DFT results

| Compound | Symmetry | Theory | Result | expt. |
|---|---|---|---|---|
| WICl2 | Amm2 | HSE06+D3 | calculated least direct gap 2.30 eV; density 5.74 g/cm³ | - |
| AlSbTe | Cmc21 | r2SCANh | calculated least direct gap 2.38 eV; density 4.32 g/cm³; energy above competing phases 9 meV/atom | - |
| CrAsTe3 | R-3m, No. 166 | r2SCAN+rVV10 | calculated least direct gap 0.51 eV | - |
| LiB4Se3 | R-3, No. 148 | DFT-HSE06 | calculated least direct gap 2.02 eV | - |
| TaIrGe | F-43m | DFT-HSE06 | calculated least direct gap 2.48 eV | - |
| Ta2CaO6 | C2/c, No. 15 | DFT-PBE | calculated least direct gap 3.49 eV | - |
| BaSO4 | F-43m, No. 216 | DFT-HSE06 | calculated least direct gap 6.15 eV | - |
| MnCrO4H | P21, No. 4 | r2SCAN+U | calculated least direct gap 1.06 eV | - |
| Mn2O5As | C2/c, No. 15 | r2SCAN+U | calculated least direct gap 1.08 eV | - |
| HgBrCl | Pnma, No. 62 | DFT-HSE06 | calculated least direct gap 3.59 eV | - |
| Cu2CaTeBr2 | P-3m1, No. 164 | HSEsol | calculated least direct gap 1.39 eV; calculated band gap with spin-orbit coupling 0.08 eV; density 4.72 g/cm³; energy above competing phases 2 meV/atom | - |
| SrCaPb | R-3m | DFT-HSE06 | calculated least direct gap 1.01 eV | - |
| NaBiS2 | I41/amd | HSE06+D3 | calculated least direct gap 1.23 eV; density 5.58 g/cm³; energy above competing phases 15 meV/atom | NaBiS2 (alloy, Fm-3m): band gap = 1.4 eV (nanostructure, optical absorption) |
| spinel Cr2CoO4 | - | r2SCAN+U | calculated least direct gap 2.67 eV | band gap = 2.5 eV (single crystal, 10 K, optical conductivity onset from reflectivity) |
| PtK2I2F2 | Immm, No. 71 | DFT-HSE06 | calculated least direct gap 1.54 eV | - |
| In2NaCsTe4 | I422, No. 97 | DFT-HSE06 | calculated least direct gap 2.01 eV | - |
| NbBa2TlO6 | Amm2, No. 38 | DFT-HSE06 | calculated least direct gap 3.38 eV; density 7.18 g/cm³; energy above competing phases 52 meV/atom | - |
| Cu2ZnTiS4 | Pma2 | DFT-HSE06 | calculated least direct gap 2.85 eV | - |
| LuRbF4 | R-3m, No. 166 | DFT-HSE06 | calculated least direct gap 8.95 eV | - |
| Pb3Zn3WO14P2 | P321, No. 150 | DFT-HSE06 | calculated least direct gap 4.62 eV; calculated band gap with spin-orbit coupling 4.42 eV; density 6.66 g/cm³; energy above competing phases -1 meV/atom | - |
| Cs2AsF5 | Cmcm | DFT-HSE06 | calculated least direct gap 6.60 eV | - |
| PaRbSe3 | Pm-3m, No. 221 | DFT-HSE06 | calculated least direct gap 1.60 eV; calculated band gap with spin-orbit coupling 1.27 eV | - |
| Be2BaSe3 | Cmcm, No. 63 | DFT-HSE06 | calculated least direct gap 3.37 eV | - |
| RhGe3P3 | Cm | DFT-HSE06 | calculated least direct gap 1.47 eV | - |
| NeTl2Ca3O4 | P-3m1, No. 164 | DFT-HSE06 | calculated least direct gap 2.69 eV | - |
| NaTl3Se4 | P4/nbm | DFT-HSE06 | calculated least direct gap 1.48 eV | - |
| TaBiO4 | I41/a, No. 88 | HSE06+D3 | calculated least direct gap 4.74 eV; density 9.69 g/cm³; energy above competing phases 68 meV/atom | TaBiO4 (P-1): band gap = 2.77 eV (powder, UV-visible diffuse reflectance); TaBiO4 (phase not stated): density = 9.149 g/cm³ (from XRD lattice parameters) |
| PaO2F | P-3m1, No. 164 | DFT-HSE06 | calculated least direct gap 5.05 eV | - |
| AgBa2O3Br | Cmcm, No. 63 | DFT-HSE06 | calculated least direct gap 1.54 eV | - |
| RbAlGe2O6 | P-31m | DFT-HSE06 | calculated least direct gap 6.40 eV | - |
| LiBe2BO3Cl2 | C2, No. 5 | r2SCAN+rVV10 | calculated least direct gap 6.21 eV | - |
| CsSbTeO6 | P312, No. 149 | DFT-r2SCAN | calculated least direct gap 3.67 eV | - |